First-principles data

crystal & space group & case & functional & remark & enthalpy of formation [eV per atom] & experiment \\
\hline
cuprous iodide (CuI) & - & nanosheet & revPBE+D3(BJ) & - & -0.17 & - \\
Hf2Co4SiGe & #123 & periodic 1/1 multilayer & r²SCAN & doubtful: it includes the strain energy of another functional's geometry & -0.21 & - \\
Al3Ga3P4As2 & Cm & 1 + 1 superlattice & PBEsol+D3(BJ) & doubtful: it includes the strain energy of another functional's geometry & -0.39 & - \\
ZrC & P63mc & - & GGA-PBE & - & -0.40 & ZrC (Fm-3m): formation enthalpy = -1.073 eV/atom (298 K) \\
In3As2P & #156 & - & GGA-PBEsol & - & -0.19 & - \\
TaVCN & #25 & periodic 2/2 multilayer & GGA-PBEsol & - & -0.74 & - \\
In2SeS & - & nanosheet & r2SCAN+rVV10 & doubtful: it includes the strain energy of another functional's geometry & -0.64 & - \\
In2NaLiO2 & #123 & periodic 2/2 multilayer & MACE-MPA-0 (machine-learned potential) & - & -1.11 & - \\
Cs2V2I3Br3 & #187 & periodic 1/1 multilayer & GGA-PBEsol & - & -1.23 & - \\
Cd2Zn2TeSe2S & #160 & periodic 2/2 multilayer & GGA-PBEsol & - & -0.52 & - \\
Zn2SeS & #31 & - & SCAN & doubtful: it includes the strain energy of another functional's geometry & -0.85 & - \\
NbMoSSeTe2 & #156 & periodic 2/2 multilayer & LDA & doubtful: it includes the strain energy of another functional's geometry & -0.64 & - \\
HfZrAlAsTe2 & #115 & periodic 2/2 multilayer & PET-OMat-S (machine-learned potential) & - & -0.77 & - \\
FeWSi2 & #38 & - & GGA-PBE & doubtful: it includes the strain energy of another functional's geometry & 0.00 & - \\
HgMgSe2 & #186 & - & GGA-PBE & doubtful: it includes the strain energy of another functional's geometry & -0.73 & - \\
LiBiS2 & #123 & - & MACE-MPA-0 (machine-learned potential) & - & -0.68 & - \\